Computed values

## CdZn3Se4 (P-43m, cubic)
r2SCAN+rVV10 results
volume: 23.9 Å³/atom

## Ba4Ag3Zn (Pmm2)
r2SCAN+rVV10 results
volume: 35.3 Å³/atom

## Ca2AlNbO6 (P21/c)
r²SCAN results
volume: 11.1 Å³/atom

## RuCu2Zn5 (I4/mmm, tetragonal)
r²SCAN results
volume: 13.1 Å³/atom

## BaNi2Cu3 (P6/mmm, hexagonal)
r²SCAN results
volume: 15.6 Å³/atom

## Bi2O2(TeO3) (Aem2)
HSE06+D3 results
volume: 16.0 Å³/atom
observed: volume = 16.48 Å³/atom (diffraction)

## Na4Sr2TiAs4 (Cmc2_1, orthorhombic)
HSE06 results
volume: 27.4 Å³/atom

## Cu2InAlSe4 (I-4, tetragonal)
HSE06 results
volume: 23.4 Å³/atom

## Nb4SiTe4 (Pbam, orthorhombic)
r2SCAN+rVV10 results
volume: 26.3 Å³/atom

## Bi2SeS2 (R-3m, rhombohedral)
rev-vdW-DF2 results
volume: 27.2 Å³/atom

## Y2NiGaSn5 (Amm2)
r²SCAN results
volume: 23.8 Å³/atom

## Th2N2Se (P-3m1)
r²SCAN results
volume: 20.4 Å³/atom